| Formula | Space group | System | Functional | Remark | Result | lab value |
|---|---|---|---|---|---|---|
| FeCoPt2 | Pmmm | - | PET-OMat-S (machine-learned potential) | - | bulk modulus 66 GPa | - |
| HfWCN | P3m1 | fluorine atom occupying a carbon lattice site, 1 in every 9 substituted | r2SCAN+SOC | doubtful: it includes the strain energy of another functional's geometry | substitution energy -0.92 eV | - |
| HfZrGeSiO8 | I-4 | neutral Zr-on-Hf antisite, 48-atom cell, from the pure elements | revPBE | doubtful: it includes the strain energy of another functional's geometry | defect formation energy 0.26 eV | - |
| ordered Cd0.25Zn0.75O (11-20) | P3m1 | film thickness 8.2 Å | PBE+D3(BJ) | - | theoretical smallest direct gap 1.019 eV | Cd0.25Zn0.75O (alloy, P63mc): band gap 2.46 eV (film, near-band-edge luminescence) |
| InAlO3 | Cm | - | PBE+D3(BJ) | doubtful: it includes the strain energy of another functional's geometry | energy of formation -2.17 eV per atom | - |
| CdS | P63mc | (10-10) surface, 10.9 Å film | HSE06 | - | theoretical smallest direct gap 2.099 eV | bulk CdS (sphalerite, F-43m): band gap 2.42 eV (298 K) |
| ReW3S6Se2 | P3m1 | - | LAK | - | spin polarisation near the Fermi level 83.37 %; largest spin moment on one atom 1.067 μB | - |
| Mg2CdZnO4 (010) | Cm | film thickness 6.7 Å | PBE | - | mean distance to the nearest neighbour 1.958 Å; distance between the film's outermost nuclei 5.388 Å; shortest distance between two atoms 1.891 Å | - |
| In2Ga2PAs3 | R3m | neutral arsenic self-interstitial, periodic cell with 32 atoms | PBEsol | - | largest shift of a host atom 1.412 Å | - |
| BaSr2Ti3O9 | P3m1 | - | PBEsol | - | theoretical band gap 2.20 eV | - |
| ordered Si0.25Ge0.75C | P-43m | bismuth atom occupying a silicon lattice site, 1 in every 4 substituted | HSE06 | - | theoretical widest gap near the Fermi level 2.208 eV; theoretical gap between filled and empty levels 0.000 eV | - |
| SnSi4C | P3m1 | neutral silicon-site vacancy (next to 3 C and 1 Si), (0001) biaxial strain ε = -1.6% (indexed on the ordered crystal's axes), 24 atoms per cell | LDA | - | density of states within about 0.4 eV of the Fermi level 0.256 states/eV per atom | - |